compound & symmetry & case & method & remark & result & expt. \\
\hline
AgBiCl$_{6}$Rb$_{2}$ & I4/m & - & HISS & - & calculated E$_{gap}$ 3.75 eV & - \\
HfMgNi$_{4}$ & F$\bar{4}$3m & neutral magnesium vacancy, cell size N$_{atoms}$ = 24 & HSE06 & - & electronic DOS in a window of about ±0.4 eV centered on the Fermi energy 0.474 states/eV per atom & - \\
AuBaMg$_{2}$Pt & I4mm & (100)-oriented surface, 6.6 Å thick film & PET-MAD-S 1.6 (machine-learned potential) & - & surface energy γ 0.91 J/m2 & - \\
AlCa$_{2}$Rh$_{3}$ & R$\bar{3}$m & neutral rhodium on the aluminum site, 24 atoms per supercell, pure elements as reference & HSE06 & doubtful: it includes the strain energy of another functional's geometry & defect formation energy 1.71 eV & - \\
VIr3 & Pm-3m & Pd substituting for V, 1 in 8 & r2SCAN & - & energy of substitution 2.81 eV & - \\
Hg$_{2}$S$_{3}$SeZn$_{2}$ & Pm & neutral mercury on the zinc site (next to 2 S and 2 Se), 32 atoms per supercell, pure elements as reference & MACE-MPA-0+D3(BJ) (machine-learned potential) & - & defect formation energy 1.24 eV & - \\
Fe$_{4}$Ta$_{4}$TiV$_{3}$ & P2/m & - & r2SCAN & - & speed of sound (shear waves, polycrystal) 2.780 km/s; θ$_{D}$ from the mean sound velocity 386.4 K & - \\
Br$_{2}$Cs$_{2}$I$_{4}$U & I4/mmm & - & r2SCAN & doubtful: the cell and its end members may not have kept one structure & formation energy referenced to the Fm$\bar{3}$m phases of Cs$_{2}$UBr$_{6}$ and Cs$_{2}$UI$_{6}$ -20.06 meV per atom & - \\
HfSiW & Pnma & - & HSE06 & - & electronic DOS in a window of about ±0.4 eV centered on the Fermi energy 0.315 states/eV per atom & - \\
Al$_{6}$Ga$_{10}$PS$_{2}$Se$_{13}$ & P3m1 & distant dopant pair & r2SCAN+D3(BJ) & - & a 7.479 Å; lattice parameter c 31.57 Å; minimum distance between the two phosphorus atoms 5.293 Å & - \\
PbSe & P6$_{3}$/mmc & (11$\bar{2}$0)-oriented surface, 8.4 Å thick film & r2SCAN & - & surface energy γ 0.30 J/m2 & - \\
CuInPd$_{4}$ & C2/m & - & PET-MAD-S 1.6 (machine-learned potential) & - & ΔE$_{f}$ -0.33 eV atom⁻¹ & - \\
In3Ga2Al2Sb7 & Cm & neutral In vacancy (site 2 of 3), 42-atom cell & HSE06 & - & calculated HOMO-LUMO gap 0.000 eV & - \\
MgS$_{7}$Zn$_{6}$ & R3m & nitrogen at the sulfur position (site 7 of 7), 1 out of 21 & MS-PBEl & doubtful: it includes the strain energy of another functional's geometry & energy of substitution 3.32 eV & - \\
Ge$_{2}$Mo$_{2}$Si$_{8}$W$_{3}$ & C2/m & - & PET-OMAD-S (machine-learned potential) & - & bulk modulus K 204 GPa & - \\
hcp Fe & - & substitutional zinc atom, 1 out of 36 & PBEsol & doubtful & electronic DOS in a window of about ±0.4 eV centered on the Fermi energy 1.200 states/eV per atom & - \\
O$_{4}$WZn & P2$_{1}$/c & - & PET-OMat-S (machine-learned potential) & - & cell volume per atom 11.7 A^3/atom & O4WZn (P2/c): volume = 11.03 Å³/atom (diffraction) \\
Ba$_{2}$O$_{4}$Si & P2$_{1}$/m & (010)-oriented surface, 8.5 Å thick film & HSE06 & - & E$_{vac}$ − E$_{CBM}$ 1.58 eV & - \\
ScAlGe & C2/m & (100) surface, 16.4 Å film & LDA & - & electron work function 3.60 eV & - \\
IrNi$_{3}$ & P4/mmm & (110)-oriented surface, 11.0 Å thick film & r2SCAN+rVV10 & - & net magnetic moment μ 0.78 Bohr magnetons per atom & - \\
Ni5Sn & Cmmm & - & r2SCAN & doubtful: it includes the strain energy of another functional's geometry & ΔE$_{f}$ -0.05 eV atom⁻¹ & - \\
Al$_{2}$MoRu$_{3}$ & P4/mmm & (101)-oriented surface, 8.5 Å thick film & vdW-DF3-opt2 & - & electronic DOS in a window of about ±0.2 eV centered on the Fermi energy 0.760 states/eV per atom & - \\
RhNi3Pd2 & P4/mmm & - & PBEsol & - & largest atomic spin magnetic moment 0.746 μB & - \\
Ni$_{3}$SbSn$_{2}$ & Cmcm & (100)-oriented surface, 11.8 Å thick film & LDA & doubtful: it includes the strain energy of another functional's geometry & surface energy γ 1.50 J/m2 & - \\
Nb2VS6 & P-31m & - & PBEsol & doubtful: the run may have ended in a false, metastable or unconverged electronic or spin state & largest atomic spin magnetic moment 0.000 μB & - \\
AuN2Te & P-1 & - & r2SCAN+rVV10 & doubtful: it includes the strain energy of another functional's geometry & ΔE$_{f}$ -0.01 eV atom⁻¹ & - \\
Bi$_{2}$O$_{6}$Sr & P$\bar{3}$1m & (11$\bar{2}$0)-oriented surface, 8.4 Å thick film & PET-MAD-S 1.6+D3(BJ) (machine-learned potential) & - & surface energy γ 1.24 J/m2 & - \\
FeMn$_{2}$ & C2/m & (100)-oriented surface, 13.0 Å thick film & MACE-MPA-0 (machine-learned potential) & - & surface energy γ 2.72 J/m2 & - \\
AlGa$_{3}$Mg$_{2}$S$_{4}$Se$_{4}$ & P1 & - & PET-OMAD-S (machine-learned potential) & - & bulk modulus K 37 GPa & - \\
O$_{12}$Y$_{4}$Zr$_{3}$ & P$\bar{1}$ & - & r2SCAN & - & ΔE$_{f}$ -3.91 eV atom⁻¹ & - \\
Bi2Te3-type In$_{2}$Te$_{3}$ & - & gold at the indium position, 12.5% Au-doped & HSE06+D3(BJ) & - & electronic DOS in a window of about ±0.4 eV centered on the Fermi energy 0.303 states/eV per atom & - \\
As$_{4}$CdSi$_{2}$Zn & I$\bar{4}$ & silver at the cadmium position, 1 out of 5 & SevenNet-l3i5 (machine-learned potential) & - & energy of substitution 0.70 eV & - \\